PbSiC<sub>2</sub> (space group R3m, No. 160) / SevenNet-0 (machine-learned potential) / energy of formation 0.91 eV per atom
cobalt nickel silicide Co<sub>3</sub>Ni<sub>5</sub>Si<sub>8</sub> (space group Pm, No. 6), under uniaxial strain of +2% in the [001] direction / LDA / density of states within about 0.4 eV of the Fermi level 0.351 states/eV per atom
3R-CaSi<sub>2</sub>, (0001) biaxial strain, ε = -1.2% / PBE / lowest optical phonon at the zone centre (negative if imaginary) 165.4 cm⁻¹
Cu<sub>4</sub>Cl<sub>3</sub>Br (space group P4/mmm, No. 123) / PET-MAD-S 1.6 (machine-learned potential) / volume 16.8 Å³ per atom
wurtzite InP (space group P6<sub>3</sub>mc, No. 186) / BLYP (remark: without LO-TO splitting) / top optical phonon 295 cm⁻¹ [lab value: InP (F-43m): highest zone-centre phonon = 304 cm⁻¹ (at room temperature, by Raman scattering, on a single crystal)]
tin bismuth tantalum oxide Sn<sub>2</sub>BiTaO<sub>6</sub> (space group Pmm2, No. 25) / PBE / mean electron mass 0.62 electron masses
WMoS<sub>2</sub>Se<sub>2</sub> (space group P-6m2, No. 187) / optB86b-vdW / mean electron mass 0.63 electron masses
CaAg<sub>2</sub>GeO<sub>4</sub> (space group I-42m, No. 121), under uniaxial strain of +1.6% in the [100] direction / PBE0@PBE / calculated band gap 2.67 eV
PdB<sub>3</sub>P<sub>3</sub> (space group Amm2, No. 38) / PBE / volume 16.4 Å³ per atom
Bi<sub>3</sub>SbSe<sub>3</sub>Te<sub>3</sub> (space group R3m, No. 160) / LDA (remark: doubtful: it includes the strain energy of another functional's geometry) / energy of formation -0.26 eV per atom
titanium tantalum nitride Ti<sub>2</sub>Ta<sub>3</sub>N<sub>5</sub> (space group R-3m, No. 166), external pressure of 20 GPa / PBEsol / volume 9.5 Å³ per atom
tantalum oxide Ta<sub>2</sub>O<sub>5</sub> (space group Pmmn, No. 59), uniaxial strain ∥ [001]: +3%, transverse dimensions constant / PBEsol / calculated band gap 2.48 eV [lab value: unstrained Ta2O5 (phase not stated): band gap = 3.9 eV]
SiO<sub>2</sub> (space group P6<sub>2</sub>22, No. 180), (0001) biaxial strain, ε = -1% / Tersoff (force field) / volume 14.2 Å³ per atom [lab value: unstrained SiO2 (P6222): volume = 13.23 Å³/atom (diffraction)]
SnS2, sheet, +0.8% uniaxial strain along a shortest lattice vector / PBE / electron affinity 5.31 eV
RhPtCu6 (space group P-6m2), +2% biaxial strain in the (10-10) plane, other dimensions held / PBE (remark: doubtful) / energy relative to the unstrained cell 10.08 meV/atom
B1 LaP / PBEsol / volume 26.7 Å³ per atom [lab value: volume = 27.34 Å³/atom (diffraction)]